AlB2-type ZrB2 (P6/mmm) was studied in GGA-PBEsol, where its c-axis length equals 3.508 angstrom. When it is measured, c = 3.533 Å (hexagonal).

hexagonal HfB2 was studied in GGA-PBE, where its c-axis length equals 3.486 angstrom. When it is measured, a = 3.141, c = 3.47 Å (ZrB2 type, hexagonal, X-ray diffraction).

Within GGA-PBE, Ti5Si3 (P63/mcm) is found to have a c-axis length of 5.130 angstrom. Measurements on it find c = 5.162 Å (hexagonal).

B19 TiPd (Pmma, No. 51) was studied in GGA-PBEsol, where its c-axis length equals 4.837 angstrom. When it is measured, c = 4.86 Å (powder, X-ray diffraction, on the paper's own axes).

NbPt3 (P21/m) was studied in r²SCAN, where its c-axis length equals 9.340 angstrom and its lattice angle β equals 100.68 deg.

tetragonal TlSe was studied in r²SCAN, where its c-axis length equals 7.087 angstrom. Experimentally, it has a = 8.02, c = 7 Å.

CdI2-type GeI2 (P-3m1, No. 164) was studied in HSE, where its c-axis length equals 7.704 angstrom. Experimentally, it has c = 6.79 Å (CdI2 type).

L10 FePt was studied in GGA-PBE, where its c-axis length equals 3.765 angstrom. In the lab, FePt (P4/mmm) shows a = 2.719, c = 3.722 Å (CuAu type (L1_0), primitive tetragonal cell, c/a = 1.369).